Computed values

Task: estimate the vdW-DF-cx result for LuNa2S2 in P-3m1, no. 164.
Answer: mass density 3.71 g/cc, energy above the convex hull of competing phases 49 meV/atom and D(E_F) 0.16 per eV per atom

Q: What does DFT-r2SCAN give for Y2Ca3C10(31-2) in C2/m, no. 12?
A: The work function φ is 2.7 eV.

Task: estimate the r2SCAN+D4 result for Ge8Te7Se in R3m, no. 160.
Answer: computed Kane energy at the minimum direct band gap 1.15 eV

Task: estimate the phonons at Γ and the response to a field (r2SCAN) result for ScTeSe in P-1, no. 2 (temperature: 600, bands: hse06, carriers: electrons, doping: 19).
Answer: total (electronic + ionic) dielectric constant passed to AMSET 37.1 and effective phonon energy for polar optical scattering 28 meV

Task: estimate the DFT-r2SCAN result for TlAcO3 in P21/m.
Answer: lattice thermal conductivity κ_a at room temperature from r2SCAN BTE calculations 4.80 W m-1 K-1, lattice thermal conductivity along the b axis at room temperature (BTE, r2SCAN) 6.77 W m-1 K-1, lattice thermal conductivity κ_L in the c direction at room temperature from the phonon BTE with the r2SCAN functional 5.59 W m-1 K-1, phonon mean free path at 50% cumulative lattice thermal conductivity at room temperature (BTE, r2SCAN) 81.7 nm, isotope-pure κ_ph at room temperature, averaged over directions (BTE, r2SCAN) 5.64 W m-1 K-1 and 4ph scattering rate Γ_4ph normalised by the total rate for heat-carrying modes at room temperature (BTE with r2SCAN force constants) 6.4 %

Q: What does HSE06 with spin-orbit coupling give for Ge3AsTe3 in R3m?
A: The HSE06+SOC band gap is 0.28 eV, the VBM spin splitting (HSE06) is 167 meV, the spin splitting at the bottom of the conduction band with the HSE06 hybrid functional is 125 meV, the valley splitting energy at the top of the valence band with the HSE06 hybrid functional is 167 meV and the difference between the minimum direct gap and the fundamental gap (HSE06+SOC) is 0.01 eV.

Task: estimate the DFT-r2SCAN result for gallium monoxide (GaO) in Pbca, no. 61.
Answer: average volume per atom 14 Å³ per atom

Task: estimate the DFT-r2SCAN result for silver antimonate (AgSbO3) in Pn-3, no. 201.
Answer: average volume per atom 14 Å³ per atom
Experiment gives AgSbO3 (Fd-3m) a volume of 13.44 Å³/atom (298 K, diffraction).

Q: What does DFT-r2SCAN give for CoNi2Ga7 in I4/mmm?
A: The formation energy is -0.2 eV per atom.

Task: estimate the PBE0 result for NaAlC2N4 in Pnma, no. 62.
Answer: E_g^PBE0 6.25 eV

Q: What does DFT-r2SCAN give for B4C3 in R-3m, no. 166?
A: The net magnetization is 0.0 μ_B/atom.

Task: estimate the DFT-r2SCAN result for VTi4C5(310) in I4/m, no. 87.
Answer: surface formation energy 1.6 J m-2

Q: What does DFT-r2SCAN give for 10H-silicon carbide in P3m1, no. 156?
A: The ion-clamped dielectric constant is 6.61, the lowest optical phonon frequency at Γ is 94 cm⁻¹, the highest zone-centre phonon wavenumber with the longitudinal-optical (LO) correction is 978 cm⁻¹ and the mean wavenumber of the polar vibrational modes is 796 cm⁻¹.
In experiments on SiC (α), the electronic permittivity is 6.7 (from n squared).

Task: estimate the DFT-HSE06 result for Be3GeS5 in C2221 (temperature: 300, grain: 20).
Answer: lattice thermal conductivity along the most conductive direction at room temperature from the Boltzmann transport equation with HSE06 25.10 W m-1 K-1, isotropic average of κ_l at room temperature in the absence of isotopic disorder (HSE06 Boltzmann transport calculation) 25.42 W m-1 K-1, fraction of the scattering of heat-carrying phonons arising from four-phonon (4ph) processes in an HSE06 Boltzmann transport calculation at room temperature 3.0 %, Λ at κ_cum/κ_L = 0.5 (HSE06 phonon BTE, 300 K) 195.8 nm, BTE-calculated a-axis lattice thermal conductivity κ_L at room temperature at the HSE06 level 21.94 W m-1 K-1 and lattice thermal conductivity along the b axis at room temperature from the Boltzmann transport equation with HSE06 24.38 W m-1 K-1

Q: What does DFT-r2SCAN give for CaSrN4 in P4/mmm, no. 123?
A: The bulk modulus B is 79 GPa.

Task: estimate the DFT-r2SCAN result for SrCaMgPd2 in Pnma.
Answer: r2SCAN electron-phonon resistivity at room temperature in the lowest-resistivity direction 20.04 μΩ cm, resistivity ratio of the least conductive to the most conductive direction at the r2SCAN level 1.44, r2SCAN electron-phonon resistivity at 77 K in the Ziman approximation 4.55 μΩ cm, r2SCAN relative temperature coefficient of the electron-phonon resistivity, d(ln ρ)/dT, at room temperature 0.349 % per K, Drude momentum relaxation time at room temperature calculated with r²SCAN 14.2 fs and plasma energy ħω_p (r2SCAN) 3.86 eV

Task: estimate the DFT-HSE06 result for Ag2BeSiO4 in Pc.
Answer: computed E_gap 2.6 eV

Task: estimate the DFT-r2SCAN result for the (210) surface of Co17Al15 in P4/mmm.
Answer: surface formation energy 2.6 J m-2

Q: What does r2SCAN+rVV10 give for SnSb2 in P4/mmm, no. 123?
A: The average volume per atom is 29 Å³ per atom.

Task: estimate the DFT-r2SCAN result for CuMo2O7 in C2.
Answer: average volume per atom 13 Å³ per atom

Q: What does DFT-r2SCAN give for AuSiAs(11-20) in R3m, no. 160?
A: The surface formation energy is 0.7 J m-2.

Task: estimate the r2SCAN+rVV10 result for In4SbTe3 in Pm-3m.
Answer: middle principal plasma frequency normalised by the highest 1, solar-weighted absorptance of a planar surface 42 %, quasi-static Q_LSPR (−ε_1/ε_2) at 800 nm 0.00, spectral reflectance at 800 nm 41 % and absolute reflectance anisotropy between polarizations at 800 nm 0 points

Task: estimate the DFT-r2SCAN result for Y2CF2 in P-3m1, no. 164 (temperature: 300, grain: 20).
Answer: lattice thermal conductivity κ_L in the c direction at room temperature from the phonon BTE with the r2SCAN functional 5.44 W m-1 K-1

Q: What does DFT-r2SCAN give for W2Ta3B5 in C2/c, no. 15?
A: The bulk modulus B is 323 GPa.